[optB88-vdW] Sr2OsH6 (No. 225): calculated maximum bandgap in the neighbourhood of the Fermi energy = 2.453 eV, calculated E_gap (HOMO-LUMO) = 2.453 eV
[DFT-LDA] Ga3Al3PAs5 (No. 25), Hg-for-Ga substitution (next to 3 As and 1 P), substituted fraction x = 1/6: calculated maximum bandgap in the neighbourhood of the Fermi energy = 0.666 eV, calculated E_gap (HOMO-LUMO) = 0.000 eV
[r2SCANh] Hg3Zn3SeTe5 (No. 6): calculated maximum bandgap in the neighbourhood of the Fermi energy = 0.730 eV, calculated E_gap (HOMO-LUMO) = 0.730 eV
[HSE06 hybrid DFT] Mg2Cd2ZnS5 (No. 8): calculated maximum bandgap in the neighbourhood of the Fermi energy = 3.079 eV, calculated E_gap (HOMO-LUMO) = 3.079 eV
[GGA-PBEsol] YScTa2O8 (No. 3), neutral Ta monovacancy (site 1 of 2), 24-atom supercell: calculated maximum bandgap in the neighbourhood of the Fermi energy = 2.917 eV, calculated E_gap (HOMO-LUMO) = 0.000 eV
[DD-r2SCANH] LiBi4Nb3O14 (No. 15), neutral O monovacancy (site 3 of 7), 44-atom supercell (remark: doubtful): calculated maximum bandgap in the neighbourhood of the Fermi energy = 2.132 eV [measured: undoped LiBi4Nb3O14 (C2/c): band gap = 3.0 eV (UV-visible spectra)]
[DFT-LDA] Li2CaMgCl6 (No. 146), Cu-for-Ca substitution, substituted fraction x = 1/4: calculated maximum bandgap in the neighbourhood of the Fermi energy = 4.434 eV, calculated E_gap (HOMO-LUMO) = 0.000 eV
[DD-RSH-CAM] zinc-blende ZnS (F-43m), Ag substituting for Zn, 1 in 27: calculated maximum bandgap in the neighbourhood of the Fermi energy = 2.826 eV, largest local spin magnetic moment μ_spin = 0.165 Bohr magnetons [measured: undoped ZnS (sphalerite, F-43m): band gap = 3.6 eV (at Γ)]
[HISS] Ba2LaTaO6 (No. 148): calculated maximum bandgap in the neighbourhood of the Fermi energy = 5.945 eV, calculated E_gap (HOMO-LUMO) = 5.945 eV
[HSEsol] monoclinic indium digermanate, Re-for-Ge substitution, substituted fraction x = 1/8 (remark: doubtful: the moment doesn't fit the electron count, so bands are partly filled on this k-mesh): calculated maximum bandgap in the neighbourhood of the Fermi energy = 2.904 eV, calculated E_gap (HOMO-LUMO) = 0.000 eV, M_tot per cell = 1.5 Bohr magnetons, largest local spin magnetic moment μ_spin = 0.766 Bohr magnetons [measured: undoped In2Ge2O7 (C2/m): band gap = 4.43 eV]
[GGA-PBEsol] NaAg3HfS4 (No. 215), neutral Ag-on-S antisite defect, 36-atom supercell: calculated maximum bandgap in the neighbourhood of the Fermi energy = 1.500 eV, calculated E_gap (HOMO-LUMO) = 0.000 eV
[HSE06 hybrid DFT] Cd3Zn2S4Te (No. 5): calculated maximum bandgap in the neighbourhood of the Fermi energy = 1.259 eV, calculated E_gap (HOMO-LUMO) = 1.259 eV